{"formula": "TaPd", "sg": "Pm-3m", "xc": "LDA", "volume [A^3/atom]": 15.8}
{"formula": "BeSe₂", "sg": "P6₃/mmc", "case": "at 2 GPa", "xc": "r²SCAN", "volume [A^3/atom]": 18.6}
{"formula": "InGa₅P₂As₄", "sg": "Pm", "xc": "GFN1-xTB (tight binding)", "volume [A^3/atom]": 23.6}
{"formula": "MnCr₂GeS₆", "sg": "R3", "case": "R3 order with 25% unlike pairs", "xc": "PET-OMat-S (machine-learned potential)", "volume [A^3/atom]": 17.7}
{"formula": "Ti₂IrAl₅", "sg": "C2/m", "xc": "PET-OMat-S (machine-learned potential)", "volume [A^3/atom]": 15.6}
{"formula": "C₃H₃IO₂", "sg": "Cmce", "case": "at 2 GPa", "xc": "SevenNet-0+D3(BJ) (machine-learned potential)", "volume [A^3/atom]": 11.6, "experimental value": "C3H3IO2 (Cmce) at ambient pressure: volume = 13.97 Å³/atom (213 K, diffraction)"}
{"formula": "MnRh5Co2", "sg": "I4/mmm", "xc": "GGA-PBEsol", "volume [A^3/atom]": 12.6}
{"formula": "W₂AlC", "sg": "P6₃/mmc", "xc": "HSE", "volume [A^3/atom]": 13.1}